DFT results

Q: What does r2SCAN+rVV10 give for a W4Mo(100) slab (space group C2/m, #12) (12.9 Å film)?
A: The calculated band gap is 0.00 eV.

Q: What does PBEsol give for Sb-site Si (Si_{Sb}) in In2Al2As3Sb (space group R3m, #160) (1 in 4)?
A: The substitution energy is 0.39 eV.

Q: What does revTPSS give for a neutral interstitial O atom (O_{i}) in icosahedral boron arsenide (B6As) (56-atom cell)?
A: The calculated widest gap near the Fermi level is 2.421 eV and the calculated gap between filled and empty levels is 2.421 eV.
In experiments on undoped B6As (R-3m), the band gap is 3.2 eV.

Q: What does PBEsol give for nickel monosilicide (NiSi) (space group Pmmn, #59)?
A: The volume is 11.3 Å³/atom.
Experiment gives NiSi (Pnma) a volume of 12.15 Å³/atom (diffraction).